Computed values

crystal & symmetry & system & method & remark & calculated VBM–CBM gap [eV] & experiment \\
\hline
Cd(OH)Cl & P-3m1 & - & HSE06 & - & 3.46 & - \\
In(NO₃)(OH)F & C2/m & - & HSE06+D3 & - & 5.18 & - \\
LaBO₃ & R3m & - & r2SCAN+rVV10 & - & 4.48 & - \\
Mg₂ZnO₃ & P4/mmm & - & HSE06 & - & 4.18 & - \\
Na7CuSi8O8N8 & P1 & - & HSE06 & - & 4.22 & - \\
Ba₃CaS₄ & Cmmm & - & HSE06 & - & 3.03 & - \\
BaLa₃Cu₂N₄ & Amm2 & - & r2SCAN & - & 0.00 & - \\
MgHg₂Te₃ & P3m1 & - & HSE06 & - & 0.63 & - \\
NdP₂ & P2₁/c & - & r2SCAN & 4f levels left out & 0.00 & - \\
Sc₃Ti₂NiSb₃ & P6₃/mcm & treated as non-magnetic & r2SCAN+rVV10 & - & 0.00 & - \\
Hf2GaAl & I41md & - & r2SCAN & - & 0.00 & - \\
Gd₂Ti₂O₇ pyrochlore & - & - & HSE06 & - & 4.47 & band gap 3.5 eV (cubic pyrochlore) \\
Rb₁₃K₄CuC₁₈O₁₈N₁₈ & C2 & - & HSE06 & - & 4.94 & - \\
Ag₂Ge₁₃O₂₄ & P2/m & - & HSE06 & - & 0.00 & - \\
MoTeO₆ & Pc & - & HSE06 & - & 3.08 & - \\
LiTa₄C₁₄S₈ & P3 & - & r2SCAN+rVV10 & - & 0.00 & - \\
Li₂HgSiO₄ & Pmn2₁ & - & HSE06 & - & 3.02 & - \\
Na₂HfP₂ & P3̄m1 & - & HSE06 & - & 0.67 & - \\
GeS₂ & P4₂/nmc & - & r2SCAN+rVV10 & - & 1.51 & GeS2 (phase not stated): band gap 3.4 eV \\
GdAg₄Cu₄In₃Ga₄Se₁₆ & P4̄ & - & r2SCAN+rVV10 & - & 0.45 & - \\
HfNiGe & F4̄3m & - & r2SCAN & - & 0.71 & - \\
rocksalt MgSe & - & - & HSE06 & - & 2.66 & MgSe (zincblende, F-43m): band gap 4.0 eV \\
NaMgAlH₆ & P3̄1c & - & HSE06 & - & 4.70 & - \\
Cu₂ThSe₃ & Cmcm & - & HSE06 & - & 0.87 & - \\
Rb₂Si₄O₉ & P31m & - & HSE06 & - & 5.27 & - \\
CsCl-type CsBr & - & - & r2SCAN+rVV10 & - & 5.29 & band gap 7.3 eV \\
RhPt₅ & P3̄m1 & - & r2SCAN & - & 0.00 & - \\
Hg₃ZnF₄ & P2₁/c & - & HSE06 & - & 1.63 & - \\
Sr2CrO3 & Immm & - & r2SCAN0 & - & 3.86 & - \\
ScGeSe₃ & P3̄1m & - & DD-RSH-CAM with spin-orbit coupling & - & 1.91 & - \\
Pb₃Zr₂TiO₉ & P3m1 & - & DD-r2SCANH with spin-orbit coupling & - & 4.14 & - \\
Zn₁₅PdSn₈O₃₂ & Cmm2 & - & r2SCANh & - & 1.90 & - \\